PBEsol run on hexagonal HfZrN2 [P-6m2, #187], (10-10) biaxial strain, ε = +0.75% finished: c-axis lattice parameter = 5.453 Å, density = 10.57 g/cm^3, mean nearest-neighbor separation = 2.255 Å, shortest Hf nearest-neighbour distance = 2.247 Å, longest Hf–X distance (X = first-shell neighbor) = 2.263 Å, perpendicular strain ε_⊥ along the (10-10) normal = -0.414 %
PBEsol run on tetragonal NaAlTe2 [I4/mcm, #140], +1.5% strain applied along the [100] axis finished: c-axis lattice parameter = 6.771 Å, density = 4.537 g/cm^3, mean nearest-neighbor separation = 2.831 Å, shortest Te nearest-neighbour distance = 2.646 Å, longest Te–X distance (X = first-shell neighbor) = 2.646 Å [measured: unstrained NaAlTe2 (I4/mcm): c = 6.71 Å]
r2SCAN run on tetragonal GeSc2Se2Te2 [I-4m2, #119], +2.25% strain applied along the [100] axis finished: c-axis lattice parameter = 11.56 Å, density = 5.048 g/cm^3, mean nearest-neighbor separation = 2.790 Å, shortest Se nearest-neighbour distance = 2.734 Å, longest Se–X distance (X = first-shell neighbor) = 2.904 Å, mean ε_trans = -0.274 %
PBEsol run on InAlO3 [R3m], -3% biaxial strain in the (11-20) plane finished: c-axis lattice parameter = 17.42 Å, density = 5.937 g/cm^3, mean nearest-neighbor separation = 1.901 Å, shortest Al nearest-neighbour distance = 1.841 Å, perpendicular strain ε_⊥ along the (11-20) normal = 3.257 %
PBEsol run on nickeline (NiAs) [P6_3/mmc, #194], (10-10) biaxial strain, ε = +1% finished: c-axis lattice parameter = 4.992 Å, density = 7.925 g/cm^3, mean nearest-neighbor separation = 2.420 Å, shortest As nearest-neighbour distance = 2.420 Å, longest As–X distance (X = first-shell neighbor) = 2.426 Å, perpendicular strain ε_⊥ along the (10-10) normal = -1.184 % [measured: unstrained NiAs (NiAs type, P63/mmc): a = 3.62, c = 5.04 Å, density 7.77 g/cm³ (X-ray density)]
PBE run on Mg2Zn3O5 [R-3m], -1% uniaxial strain along [11-20] finished: c-axis lattice parameter = 37.34 Å, density = 5.439 g/cm^3, mean nearest-neighbor separation = 2.134 Å, shortest Mg nearest-neighbour distance = 2.113 Å, longest Mg–X distance (X = first-shell neighbor) = 2.151 Å, mean ε_trans = 0.280 %
PBEsol run on hexagonal K2S [P6_3/mmc, #194] (remark: doubtful) finished: c-axis lattice parameter = 7.003 Å
LDA run on trigonal CoNiCu [P3m1, #156], (10-10) biaxial strain, ε = +1.5% finished: c-axis lattice parameter = 6.117 Å, density = 9.552 g/cm^3, mean nearest-neighbor separation = 2.415 Å, shortest Ni nearest-neighbour distance = 2.411 Å, longest Ni–X distance (X = first-shell neighbor) = 2.514 Å, perpendicular strain ε_⊥ along the (10-10) normal = -1.173 %
PBEsol run on orthorhombic Pt3Zn3In2 [Pmm2, #25] (remark: doubtful) finished: c-axis lattice parameter = 5.307 Å
PBEsol run on Mg3Li2Au [P-3m1], -1.5% biaxial strain in the (10-10) plane finished: c-axis lattice parameter = 5.648 Å, density = 4.495 g/cm^3, mean nearest-neighbor separation = 2.745 Å, shortest Li nearest-neighbour distance = 2.705 Å, longest Li–X distance (X = first-shell neighbor) = 3.430 Å, perpendicular strain ε_⊥ along the (10-10) normal = 0.825 %
PBE run on Ge3Sn [P-4m2], -2% biaxial strain in the (100) plane finished: c-axis lattice parameter = 5.883 Å, density = 5.351 g/cm^3, mean nearest-neighbor separation = 2.536 Å, shortest Ge nearest-neighbour distance = 2.498 Å, longest Ge–X distance (X = first-shell neighbor) = 2.639 Å, perpendicular strain ε_⊥ along the (100) normal = 1.198 %
PBE run on hexagonal Ta2NbN3 [P-6, #174], (10-10) biaxial strain, ε = -1.5% finished: c-axis lattice parameter = 2.878 Å, density = 12.13 g/cm^3, mean nearest-neighbor separation = 2.078 Å, shortest N nearest-neighbour distance = 2.032 Å, longest N–X distance (X = first-shell neighbor) = 2.176 Å, perpendicular strain ε_⊥ along the (10-10) normal = 1.106 %
PBEsol run on tetragonal Ti2Ta2Ru5Ni [P4mm, #99], -2.4% strain applied along the [100] axis finished: c-axis lattice parameter = 14.88 Å, density = 11.98 g/cm^3, mean nearest-neighbor separation = 2.609 Å, shortest Ni nearest-neighbour distance = 2.528 Å, longest Ni–X distance (X = first-shell neighbor) = 3.139 Å, mean ε_trans = 0.801 %
LDA run on rhombohedral Sc4InN5 [R-3m, #166], -0.5% strain applied along the [11-20] axis finished: c-axis lattice parameter = 38.55 Å, density = 5.426 g/cm^3, mean nearest-neighbor separation = 2.222 Å, shortest Sc nearest-neighbour distance = 2.201 Å, longest Sc–X distance (X = first-shell neighbor) = 2.239 Å, mean ε_trans = 0.108 %
PBE run on Mo4FeCoB4 [P4/m], +2% biaxial strain in the (110) plane finished: c-axis lattice parameter = 3.247 Å, density = 8.413 g/cm^3, mean nearest-neighbor separation = 2.130 Å, shortest Co nearest-neighbour distance = 2.264 Å, longest Co–X distance (X = first-shell neighbor) = 2.317 Å, perpendicular strain ε_⊥ along the (110) normal = -1.391 %
PBE+D3(BJ) run on hexagonal BiNbC2 [P6_3mc, #186] (remark: doubtful) finished: c-axis lattice parameter = 14.18 Å
PBE run on Sc3AlN4 [R-3m], -1.5% uniaxial strain along [11-20] finished: c-axis lattice parameter = 30.56 Å, density = 4.235 g/cm^3, mean nearest-neighbor separation = 2.178 Å, shortest Al nearest-neighbour distance = 2.105 Å, longest Al–X distance (X = first-shell neighbor) = 2.162 Å, mean ε_trans = 0.334 %
PBE run on rhombohedral RuCo2NiSi8 [R3m, #160], -3% strain applied along the [1-100] axis finished: c-axis lattice parameter = 38.85 Å, density = 5.197 g/cm^3, mean nearest-neighbor separation = 2.306 Å, shortest Ni nearest-neighbour distance = 2.319 Å, longest Ni–X distance (X = first-shell neighbor) = 2.380 Å, mean ε_trans = 1.105 %
LDA run on rhombohedral IrCo [R-3m, #166], +2.4% strain applied along the [11-20] axis finished: c-axis lattice parameter = 12.27 Å, density = 16.98 g/cm^3, mean nearest-neighbor separation = 2.546 Å, shortest Ir nearest-neighbour distance = 2.546 Å, longest Ir–X distance (X = first-shell neighbor) = 2.675 Å, mean ε_trans = -0.573 %
PBE run on wurtzite InSb [P6_3mc, #186], +2.4% strain applied along the [11-20] axis finished: c-axis lattice parameter = 7.671 Å, density = 5.319 g/cm^3, mean nearest-neighbor separation = 2.872 Å, shortest In nearest-neighbour distance = 2.872 Å, longest In–X distance (X = first-shell neighbor) = 2.892 Å, mean ε_trans = -0.636 % [measured: InSb (P63mc): a = 4.571, c = 7.522 Å (nanostructure, X-ray diffraction); unstrained InSb (cubic -43m, F-43m): density 5770 kg/m³]
PBEsol run on rhombohedral La2FeAlO6 [R-3, #148], -1.2% strain applied along the [1-100] axis (remark: doubtful: the run may have ended in a false, metastable or unconverged electronic or spin state) finished: c-axis lattice parameter = 12.98 Å, density = 7.010 g/cm^3, mean nearest-neighbor separation = 2.006 Å, shortest O nearest-neighbour distance = 1.886 Å, longest O–X distance (X = first-shell neighbor) = 1.922 Å
PBEsol run on ScAlN2 [P4/mmm], +2% uniaxial strain along [100] finished: c-axis lattice parameter = 4.284 Å, density = 4.126 g/cm^3, mean nearest-neighbor separation = 2.142 Å, shortest Al nearest-neighbour distance = 2.142 Å, longest Al–X distance (X = first-shell neighbor) = 2.167 Å, mean ε_trans = -0.346 %
PBE run on tetragonal Zn2Sb [P4/nmm, #129] (remark: doubtful) finished: c-axis lattice parameter = 6.393 Å
PBEsol run on InGa2AlO6 [R3], -2% uniaxial strain along [11-20] finished: c-axis lattice parameter = 13.65 Å, density = 6.259 g/cm^3, mean nearest-neighbor separation = 1.921 Å, shortest Ga nearest-neighbour distance = 1.924 Å, longest Ga–X distance (X = first-shell neighbor) = 2.140 Å, mean ε_trans = 0.666 %